DFT results

With r2SCAN, we obtain for Cd1 Mg3 Ti8 in No. 12 a volume of 19 Å³/atom. With CHGNet 0.3.0+D3(BJ) (machine-learned potential), we obtain for SiH3I in Pmn21 (at 4.5 GPa) a volume of 14 Å³/atom. Measurements on SiH3I (P21/c) at ambient pressure find a volume of 19.59 Å³/atom (diffraction). With LAK, we obtain for Be1 H1 Mg1 Sb1 in No. 156 a volume of 16 Å³/atom. With PET-OMat-S (machine-learned potential), we obtain for Mn3 N1 in No. 182 (remark: not the ground state) a volume of 10 Å³/atom. With HSEsol, we obtain for Al1 Ga1 Hg1 Se1 Te3 in No. 1 a volume of 30 Å³/atom. Calculations on C1 N2 Ti1 V2 in No. 107 with LDA yield a volume of 9 Å³/atom. With HSEsol, we obtain for AuIn in P4/nmm a volume of 20 Å³/atom. With LDA, we obtain for Ag1 Na1 Rb2 S4 Ti1 in No. 21 a volume of 26 Å³/atom. Calculations on Ir4Co in R-3m with PBEsol yield a volume of 13 Å³/atom. Calculations on Ta2W3Mn in R-3m with PBEsol yield a volume of 16 Å³/atom. With MACE-MPA-0 (machine-learned potential), we obtain for Au2 Hf1 in No. 139 a volume of 19 Å³/atom. With r2SCAN+rVV10, we obtain for As1 Ge1 O6 V1 in No. 149 a volume of 11 Å³/atom. Calculations on PtNi5 in P-6m2 (-1.5% biaxial strain in the (0001) plane) with LDA yield a volume of 11 Å³/atom. Calculations on Al3 As1 P2 in No. 44 ((100) plane strained biaxially by +1.5%) with r2SCAN yield a volume of 22 Å³/atom. Calculations on sulphur dioxide (SO₂) in No. 19 (under an applied pressure of 2 GPa) with vdW-DF-C09 yield a volume of 14 Å³/atom. In the lab, SO2 (Aea2) at ambient pressure shows a volume of 18.45 Å³/atom (143 K, diffraction). With r2SCAN, we obtain for SrCuAl2Si in C2 a volume of 19 Å³/atom. With PBEsol, we obtain for In4GaAsSb4 in Imm2 (+1.2% biaxial strain in the (001) plane) a volume of 32 Å³/atom. With PET-MAD-S 1.6 (machine-learned potential), we obtain for Na1 Pd2 in No. 227 a volume of 18 Å³/atom. Calculations on CaLaAuCu in Amm2 with r2SCAN+rVV10 yield a volume of 25 Å³/atom. Calculations on Cs1 H2 I4 K1 in No. 97 with PET-MAD-S 1.6 (machine-learned potential) yield a volume of 39 Å³/atom. Calculations on C4 La1 Y1 in No. 65 with PBEsol yield a volume of 15 Å³/atom. With PBEsol, we obtain for Ir2 Ni1 Zr1 in No. 123 a volume of 14 Å³/atom. With HISS, we obtain for cubic perovskite BaFeO₃ ((111) plane strained biaxially by +2.4%) a volume of 13 Å³/atom. Experiment gives unstrained BaFeO3 (R3m) a volume of 13.08 Å³/atom (293 K, diffraction). Calculations on Si3 Sn1 in No. 44 ([001] axis strained uniaxially by +1.6%) with r2SCAN yield a volume of 24 Å³/atom. Calculations on MoGeAs in P3212 with optB88-vdW yield a volume of 16 Å³/atom. Calculations on NbMoRh2Al4 in P-4m2 with PBEsol yield a volume of 15 Å³/atom. Calculations on Ag1 Al1 O8 Se2 in No. 12 with r2SCAN yield a volume of 13 Å³/atom. With LDA, we obtain for Al3 Ca2 Zn1 in No. 166 a volume of 20 Å³/atom. Calculations on Au1 Ti2 Zn1 in No. 139 with PET-OMat-S (machine-learned potential) yield a volume of 16 Å³/atom. Calculations on famatinite (Cu₃SbS₄) ((100) plane strained biaxially by +2.4%) with r2SCAN yield a volume of 20 Å³/atom. Experiment gives unstrained Cu3SbS4 (I-42m) a volume of 19.49 Å³/atom (diffraction). Calculations on As1 Ge4 P3 in No. 107 (under an applied pressure of 3 GPa) with r2SCAN+SOC yield a volume of 18 Å³/atom. With PET-OMat-S (machine-learned potential), we obtain for Au3 Ca2 Pt1 in No. 166 a volume of 21 Å³/atom.